FePt6Au [I4/mmm]
functional: MACE-MPA-0 (machine-learned potential)
bulk elastic modulus: 224 GPa

Al2SbAsS6Se2 [P1]
functional: HSE06
remark: doubtful
orientationally averaged effective hole mass (harmonic average): 1.592 m₀

Co4AgRu5 [P4/mmm]
functional: r2SCAN
remark: doubtful
elastic stiffness c44: 136.1 GPa
Poisson's ratio (Voigt–Reuss–Hill average): 0.270
longitudinal wave velocity of the polycrystalline aggregate: 4.768 km/s
aggregate shear-wave velocity V_S: 2.675 km/s
elastic-constant Debye temperature T_D: 378.0 K

TiWCo5Pt [Pmm2]
functional: PET-OMat-S (machine-learned potential)
remark: without LO-TO splitting
maximum zone-center phonon frequency (no LO-TO splitting): 261 cm^-1

Hf4VSSe9 [P3m1]
functional: r²SCAN+D3(BJ)-ATM
net magnetization: 0.1 μ_B/atom

PdAl6 [P4/mmm]
functional: HSE06
computed VBM–CBM gap: 0.0 eV

Nb7Ru [Im-3m]
functional: r2SCAN
ΔH_f: -0.1 eV atom⁻¹

PbBr2 (lead bromide) [R-3m]
functional: rev-vdW-DF2
cell volume per atom: 35 Å3/atom
measured: PbBr2 (Pnma): volume = 30.34 Å³/atom (diffraction)